Simulation summary

DFT-PBEsol run on Ti2IrNiSi4 (Pm) finished: volumetric mass density = 7.042 g cm⁻³, nearest-neighbor distance averaged over all atoms = 2.389 angstrom, unit cell dimension a = 4.639 angstrom, b-axis lattice constant = 3.755 angstrom, unit-cell parameter c = 6.216 angstrom, β (conventional cell) = 91.89 °
DFT-PBEsol run on BAlP2 (R3m) finished: volumetric mass density = 2.615 g cm⁻³, nearest-neighbor distance averaged over all atoms = 2.076 angstrom, unit cell dimension a = 3.505 angstrom, unit-cell parameter c = 17.86 angstrom, average nearest-neighbor distance at the 4-coordinate B site = 2.075 angstrom
DFT (LDA) run on ε-In2S3 finished: volumetric mass density = 5.038 g cm⁻³, nearest-neighbor distance averaged over all atoms = 2.538 angstrom, unit cell dimension a = 6.527 angstrom, unit-cell parameter c = 17.47 angstrom, min. NN distance for In = 2.538 angstrom [experimental value: a = 6.561, c = 17.57 Å (diffraction); In2S3 (I41/amd): density 4.63 g/cm³]
DFT-PBE run on ScSn2 (I41/amd) finished: volumetric mass density = 6.544 g cm⁻³, nearest-neighbor distance averaged over all atoms = 3.028 angstrom, unit cell dimension a = 4.283 angstrom, unit-cell parameter c = 31.25 angstrom, average nearest-neighbor distance at the 12-coordinate Sn site = 3.270 angstrom [experimental value: a = 4.233, c = 31.039 Å (293 K)]
DFT-PBEsol run on In3P2N (Cmc2_1) finished: volumetric mass density = 5.412 g cm⁻³, nearest-neighbor distance averaged over all atoms = 2.296 angstrom, unit cell dimension a = 11.85 angstrom, b-axis lattice constant = 6.789 angstrom, unit-cell parameter c = 6.412 angstrom, mean distance between the In site and its first-shell neighbors = 2.177 angstrom
DFT-PBE run on CuAl3 (Pm-3m) finished: volumetric mass density = 3.956 g cm⁻³, nearest-neighbor distance averaged over all atoms = 2.778 angstrom, unit cell dimension a = 3.929 angstrom, average nearest-neighbor distance at the 12-coordinate Cu site = 2.778 angstrom
DFT (r2SCAN) run on Ti4Al2CN (P-3m1) finished: volumetric mass density = 4.180 g cm⁻³, nearest-neighbor distance averaged over all atoms = 2.278 angstrom, unit cell dimension a = 3.021 angstrom, unit-cell parameter c = 13.64 angstrom, average nearest-neighbor distance at the 12-coordinate Al site = 2.935 angstrom [experimental value: Ti2AlC0.5N0.5 (alloy, 211 MAX phase, P63/mmc): density 4.2 g/cm³]
DFT-PBEsol run on ZrHf2IrSi4 (Pm) finished: volumetric mass density = 9.743 g cm⁻³, nearest-neighbor distance averaged over all atoms = 2.551 angstrom, unit cell dimension a = 5.154 angstrom, b-axis lattice constant = 3.834 angstrom, unit-cell parameter c = 6.497 angstrom, β (conventional cell) = 92.18 °
DFT (r2SCAN) run on SrBr2 (P4_2/mnm) finished: volumetric mass density = 3.480 g cm⁻³, nearest-neighbor distance averaged over all atoms = 3.053 angstrom, unit cell dimension a = 7.111 angstrom, unit-cell parameter c = 4.670 angstrom, average nearest-neighbor distance at the 6-coordinate Sr site = 3.057 angstrom [experimental value: SrBr2 (P4/n): density 4.22 g/cm³ (288 to 298 K)]
DFT (r2SCAN) run on TaCu (P4/nmm) finished: volumetric mass density = 13.49 g cm⁻³, nearest-neighbor distance averaged over all atoms = 2.634 angstrom, unit cell dimension a = 3.234 angstrom, unit-cell parameter c = 5.757 angstrom, min. NN distance for Cu = 2.595 angstrom
DFT-PBEsol run on Pb3HgTe4 (R3m) finished: volumetric mass density = 6.608 g cm⁻³, nearest-neighbor distance averaged over all atoms = 2.968 angstrom, unit cell dimension a = 4.548 angstrom, unit-cell parameter c = 56.07 angstrom, average nearest-neighbor distance at the 4-coordinate Pb site = 3.136 angstrom
DFT-PBEsol run on C15 YRh2, (001) plane strained biaxially by -0.75% finished: volumetric mass density = 9.540 g cm⁻³, nearest-neighbor distance averaged over all atoms = 2.765 angstrom, min. Y–1NN distance = 3.069 angstrom, longest center-to-vertex distance in the Y coordination polyhedron = 3.218 angstrom, out-of-plane strain normal to (001) = 0.860 %
DFT (r2SCAN) run on Pb2BeSn2Te5 (P4mm) finished: volumetric mass density = 7.115 g cm⁻³, nearest-neighbor distance averaged over all atoms = 2.973 angstrom, unit cell dimension a = 4.372 angstrom, unit-cell parameter c = 15.86 angstrom, average nearest-neighbor distance at the 6-coordinate Be site = 2.974 angstrom
DFT (LDA) run on Zn3S2Se (Cm), Cm order finished: volumetric mass density = 4.782 g cm⁻³, nearest-neighbor distance averaged over all atoms = 2.313 angstrom, unit cell dimension a = 6.607 angstrom, b-axis lattice constant = 11.44 angstrom, unit-cell parameter c = 6.609 angstrom, β (conventional cell) = 109.5 °
DFT-PBEsol run on ZnSb2 (Pa-3) finished: volumetric mass density = 7.139 g cm⁻³, nearest-neighbor distance averaged over all atoms = 2.733 angstrom, unit cell dimension a = 6.599 angstrom, average nearest-neighbor distance at the 6-coordinate Zn site = 2.733 angstrom
PBE+D3(BJ) run on ZrS2 (P-3m1) finished: volumetric mass density = 3.942 g cm⁻³, nearest-neighbor distance averaged over all atoms = 2.557 angstrom, unit cell dimension a = 3.635 angstrom, unit-cell parameter c = 5.720 angstrom, average nearest-neighbor distance at the 6-coordinate Zr site = 2.557 angstrom [experimental value: density 3.87 g/cm³ (C6 (CdI2 type), 298 K), a = 3.661, c = 5.825 Å (CdI2 type)]
DFT (r2SCAN) run on IrCu (Pm-3m) finished: volumetric mass density = 16.49 g cm⁻³, nearest-neighbor distance averaged over all atoms = 2.558 angstrom, unit cell dimension a = 2.953 angstrom, min. NN distance for Ir = 2.558 angstrom
DFT-PBE run on IrAg (P-6m2) finished: volumetric mass density = 15.64 g cm⁻³, nearest-neighbor distance averaged over all atoms = 2.752 angstrom, unit cell dimension a = 2.752 angstrom, unit-cell parameter c = 4.857 angstrom, average nearest-neighbor distance at the 12-coordinate Ir site = 2.827 angstrom
DFT-PBE run on MgZn (Pm-3m) finished: volumetric mass density = 4.141 g cm⁻³, nearest-neighbor distance averaged over all atoms = 2.859 angstrom, unit cell dimension a = 3.301 angstrom, min. NN distance for Zn = 2.859 angstrom
DFT-PBEsol run on Ca2TiTaO6 (P4/mmm) finished: volumetric mass density = 5.566 g cm⁻³, nearest-neighbor distance averaged over all atoms = 2.087 angstrom, unit cell dimension a = 3.920 angstrom, unit-cell parameter c = 7.861 angstrom, average nearest-neighbor distance at the 12-coordinate Ca site = 2.782 angstrom
DFT-PBE run on Sr2ScTaO6 (P4/mmm) finished: volumetric mass density = 6.045 g cm⁻³, nearest-neighbor distance averaged over all atoms = 2.150 angstrom, unit cell dimension a = 4.071 angstrom, unit-cell parameter c = 8.239 angstrom, average nearest-neighbor distance at the 6-coordinate Ta site = 2.009 angstrom
DFT (LDA) run on Tl2VCS (P-6m2), ferromagnetic (0001) planes stacked antiferromagnetically finished: volumetric mass density = 8.934 g cm⁻³, nearest-neighbor distance averaged over all atoms = 2.423 angstrom
DFT (LDA) run on LiMoPO5 (Pnma) finished: volumetric mass density = 4.127 g cm⁻³, nearest-neighbor distance averaged over all atoms = 1.680 angstrom, unit cell dimension a = 7.289 angstrom, b-axis lattice constant = 6.506 angstrom, unit-cell parameter c = 7.259 angstrom, average nearest-neighbor distance at the 6-coordinate Mo site = 1.992 angstrom
DFT-PBEsol run on h-MgO finished: volumetric mass density = 3.015 g cm⁻³, nearest-neighbor distance averaged over all atoms = 2.018 angstrom, unit cell dimension a = 3.495 angstrom, unit-cell parameter c = 4.197 angstrom, min. NN distance for Mg = 2.018 angstrom [experimental value: MgO (magnesia, Fm-3m): density 3.58 g/cm³]
DFT-PBE run on Ga3Pb (Pm-3m) finished: volumetric mass density = 7.577 g cm⁻³, nearest-neighbor distance averaged over all atoms = 3.183 angstrom, unit cell dimension a = 4.502 angstrom, average nearest-neighbor distance at the 12-coordinate Pb site = 3.183 angstrom
rev-vdW-DF2 run on GeZnO2 (P4mm) finished: volumetric mass density = 4.688 g cm⁻³, nearest-neighbor distance averaged over all atoms = 2.022 angstrom, unit cell dimension a = 3.789 angstrom, average nearest-neighbor distance at the 4-coordinate Ge site = 2.116 angstrom
DFT (r2SCAN) run on Sr2HfZrO6 (P4/mmm) finished: volumetric mass density = 6.363 g cm⁻³, nearest-neighbor distance averaged over all atoms = 2.233 angstrom, unit cell dimension a = 4.132 angstrom, unit-cell parameter c = 8.267 angstrom, average nearest-neighbor distance at the 12-coordinate Sr site = 2.922 angstrom
DFT-PBEsol run on BaFe2P2I2 (Immm), ferromagnetic (110) planes stacked antiferromagnetically finished: volumetric mass density = 4.981 g cm⁻³, nearest-neighbor distance averaged over all atoms = 2.394 angstrom
DFT-PBEsol run on Na2LiAlH6 (Fm-3m), +1% uniaxial strain along [110] finished: volumetric mass density = 1.470 g cm⁻³, nearest-neighbor distance averaged over all atoms = 1.928 angstrom, min. Al–1NN distance = 1.746 angstrom, longest center-to-vertex distance in the Al coordination polyhedron = 1.754 angstrom, mean strain normal to the load axis = -0.172 % [experimental value: unstrained Na2LiAlH6 (Fm-3m): density 1.405 g/cm³]
DFT-PBEsol run on InB3Sb4 (P-43m) finished: volumetric mass density = 6.095 g cm⁻³, nearest-neighbor distance averaged over all atoms = 2.384 angstrom, unit cell dimension a = 5.570 angstrom, average nearest-neighbor distance at the 3-coordinate Sb site = 2.350 angstrom
r²SCAN+D3(BJ) run on YTaSe4 (P-6m2) finished: volumetric mass density = 6.527 g cm⁻³, nearest-neighbor distance averaged over all atoms = 2.724 angstrom, unit cell dimension a = 3.586 angstrom, unit-cell parameter c = 13.38 angstrom, average nearest-neighbor distance at the 6-coordinate Y site = 2.817 angstrom
DFT-PBE run on AlRh (C2/m) finished: volumetric mass density = 7.653 g cm⁻³, nearest-neighbor distance averaged over all atoms = 2.577 angstrom, unit cell dimension a = 9.242 angstrom, b-axis lattice constant = 2.914 angstrom, unit-cell parameter c = 4.327 angstrom, β (conventional cell) = 104.7 ° [experimental value: AlRh (Pm-3m): density 8.1 g/cm³ (X-ray)]